DFT results

According to r2SCAN+rVV10, a neutral Vac_V center in NiV2F12 (space group P-1) (45-atom simulation cell) has a theoretical widest band gap in the vicinity of the Fermi level of 0.583 eV and a theoretical occupied-unoccupied gap of 0.117 eV. According to PET-OMAD-S (machine-learned potential), Sr2Pd2Ga (space group Fdd2) has a lowest zone-center optical phonon frequency (negative if imaginary) of 66.37 cm^-1. At the GGA-PBEsol level, zirconium tungstate (space group C2/m) (remark: doubtful) shows an atomic volume of 17 Å³/atom. As measured, ZrW2O8 (P213) has a volume of 17.44 Å³/atom (diffraction). At the HSE06 hybrid DFT level, Ni2AuIn4 (space group R-3m) shows a density of states N(E) averaged over approximately EF ± 0.2 eV of 0.365 states/eV per atom. At the PET-OMAD-S (machine-learned potential) level, a (10-10)-oriented BaSr surface (space group P-3m1) (slab thickness = 11.0 Å) shows a surface energy of 0.3 J/m². According to r2SCAN meta-GGA, a Si_Ga center in CaRh2GaGe (space group I4mm) (on 1 of 5 sublattice sites) has a substitution energy E_sub of -0.7 eV. According to r2SCAN-L, a 2D slab of ZrSn4S2Se8 (space group Cm) (1L) has an ionization potential (IP) of 6.0 eV. At the DFT-LDA level, V substituting for Cr in TiCr2 (space group Fd-3m) (1 in 16) (remark: doubtful: it includes the strain energy of another functional's geometry) shows a substitution energy E_sub of 0.1 eV. According to r2SCAN meta-GGA, a Pb_Ca center in SrCaInN (space group Cmcm) (on 1 of 8 sublattice sites) has a substitution energy E_sub of 1.7 eV. According to HSE06 hybrid DFT, Sc substituting for Zr (8-fold site) in Zr5NiSb3 (space group P63/mcm) (1 in 20) has a density of states N(E) averaged over approximately EF ± 0.4 eV of 0.515 states/eV per atom. At the PET-OMat-S (machine-learned potential) level, FeAu4 (space group I4/mmm) (remark: without LO-TO splitting) shows a highest optical phonon frequency at Γ of 207 cm^-1. At the r2SCAN meta-GGA level, InGa2AlAs4 (space group Pmm2) shows a unit cell dimension a of 4.081 angstrom, a cell parameter along the b axis of 4.085 angstrom and a c lattice constant of 11.58 angstrom. At the HSE06 hybrid DFT level, a Ge_As center in Rb2NaAs (space group P63/mmc) (on 1 of 8 sublattice sites) shows a theoretical occupied-unoccupied gap of 0.151 eV, a total spin magnetic moment of the cell of 1 μ_B and a largest atomic spin magnetic moment of 0.458 μ_B. At the HSE06 hybrid DFT level, the (010) surface of Mg2Ir3Zn3 (space group Amm2) (17.8 Å film) shows a work function φ of 4.6 eV. At the PET-OMat-S (machine-learned potential) level, a (100)-oriented V2In surface (space group I4/mmm) (slab thickness = 4.7 Å) shows a surface energy of 1.8 J/m². According to HSE06 hybrid DFT, a neutral V_In center (next to 3 S and 3 Te) in In2GeSTe2 (space group P3m1) (24-atom simulation cell) has a density of states N(E) averaged over approximately EF ± 0.4 eV of 0.192 states/eV per atom.